First-principles data

orthorhombic intermetallic MoAg (Pmma) was studied in SevenNet-0 (machine-learned potential), where its E_f equals 0.43 eV atom⁻¹.

Within DFT-r2SCAN, Mg2Ge3ZnO6 (Pm) (remark: doubtful: it includes the strain energy of another functional's geometry) is found to have an E_f of -1.70 eV atom⁻¹.

NiPd2CuSn4 (C2/m) was studied in DFT-r2SCAN, where its E_f equals -0.30 eV atom⁻¹.

Within DFT-PBEsol, trigonal Sr3ZnTaNbO9 (P3m1) is found to have an E_f of -2.88 eV atom⁻¹.

Within DFT-PBEsol, monoclinic PbO2 (lead oxide) (C2/m) is found to have an E_f of -0.89 eV atom⁻¹. When PbO2 (tetragonal, P42/mnm) is measured, the formation enthalpy is -277 kJ/mol.

tetragonal intermetallic CrNi6Al (P4/mmm) was studied in MACE-MPA-0 (machine-learned potential), where its E_f equals -0.23 eV atom⁻¹.

Within vdW-DF2, orthorhombic intermetallic RuAl2 (Pnma) is found to have an E_f of -0.62 eV atom⁻¹.

cubic intermetallic TaAgCu4 (F-43m) was studied in SCAN+rVV10, where its E_f equals 0.10 eV atom⁻¹.

Within AM05, Al7P2As3N2 (R3m) (remark: doubtful: it includes the strain energy of another functional's geometry) is found to have an E_f of -0.44 eV atom⁻¹.

Within DFT-PBEsol, tetragonal intermetallic Ru2Co3PtAl6 (P4/mmm) is found to have an E_f of -0.67 eV atom⁻¹.

Within DFT-PBEsol, triclinic Mg3Zr2TaZn3Sn3 (P-1) (P-1 atomic arrangement with 56% mixed pairs) is found to have an E_f of -0.20 eV atom⁻¹.

Within DFT-r2SCAN, Fe2S3N (Cc) is found to have an E_f of -0.19 eV atom⁻¹.

Within DFT-PBEsol, monoclinic Ge7Si2C3 (Cm) is found to have an E_f of 0.43 eV atom⁻¹.

orthorhombic Ag2SnS2Te (Imm2) was studied in DFT-PBEsol, where its E_f equals -0.18 eV atom⁻¹.

rhombohedral LiRuSe3 (lithium ruthenium selenide) (R-3) was studied in r2SCAN+rVV10 (remark: doubtful: it includes the strain energy of another functional's geometry), where its E_f equals -0.48 eV atom⁻¹.

tetragonal intermetallic Ti4CuAl (P4/mmm) was studied in DFT-r2SCAN, where its E_f equals -0.20 eV atom⁻¹.

Within DFT-r2SCAN, orthorhombic SrPb3V2O8 (strontium lead vanadium oxide) (Amm2) is found to have an E_f of -2.14 eV atom⁻¹.

tetragonal intermetallic FePt3 (I4/mmm) was studied in DFT-HSE06 (remark: doubtful: it includes the strain energy of another functional's geometry), where its E_f equals -0.39 eV atom⁻¹. Measurements on FePt3 (Pm-3m) find a formation enthalpy of -82.78 kJ/mol (high-temperature direct synthesis calorimetry).

orthorhombic MnFe3B4 (manganese iron boride) (Pmm2) was studied in PET-OMat-S (machine-learned potential), where its E_f equals -0.41 eV atom⁻¹.

Within SCAN, orthorhombic InAl7As8 (indium aluminum arsenide) (Pmm2) (remark: doubtful: it includes the strain energy of another functional's geometry) is found to have an E_f of -0.56 eV atom⁻¹.

orthorhombic MgAg2SnTe4 (magnesium silver tin telluride) (Aem2) was studied in PET-MAD-S 1.6+D3(BJ) (machine-learned potential), where its E_f equals -0.36 eV atom⁻¹.

Within DFT-HSE06, Ca3ZrTiRuO9 (Amm2) (remark: doubtful: it includes the strain energy of another functional's geometry) is found to have an E_f of -2.75 eV atom⁻¹.

orthorhombic B5PAs2Sb2 (Imm2) was studied in PET-OMAD-S (machine-learned potential), where its E_f equals 0.12 eV atom⁻¹.

Ir3AlB (R-3m) was studied in BEEF-vdW (remark: doubtful: it includes the strain energy of another functional's geometry), where its E_f equals -0.35 eV atom⁻¹.